- fct CoPt, FM: GGA-PBE net magnetization 1.13 μB/atom; vs lab value: CoPt (P4/mmm): net moment = 1.2 μB/atom
- SiC [C2/c]: GFN1-xTB (tight binding) volume per atom 11.6 Å3/atom; vs lab value: SiC (51-layer polytype, R3m): volume = 10.34 Å³/atom (diffraction)
- polar orthorhombic HfO2 [Pca21], +0.75% (001) biaxial strain: GGA-PBE theoretical minimum direct band gap 4.723 eV; vs lab value: unstrained HfO2 (monoclinic, P21/c): smallest direct gap = 5.61 eV (powder, 300 K, diffuse reflectance)
- HfPtSi2 [Pmn21], +3% (100) biaxial strain: RPBE density of states within about 0.2 eV of the Fermi energy 0.276 states/eV per atom
- Ta2O5 [Cmmm], +0.8% (001) biaxial strain: DFT-LDA (remark: doubtful) effective mass of electrons 0.39 m_0
- WMo3Se12 [Pm]: rVV10 volume per atom 27.8 Å3/atom
- cubic BaTiO3 [Pm-3m], under uniaxial strain of +0.5% in the [110] direction: GGA-PBEsol effective mass of electrons 0.56 m_0; vs lab value: unstrained BaTiO3 (P4mm): electron mass = 6.5 m_e
- HfPt6Si6 [P6/mmm]: DFT-LDA (remark: doubtful: it includes the strain energy of another functional's geometry) formation energy -0.43 eV per atom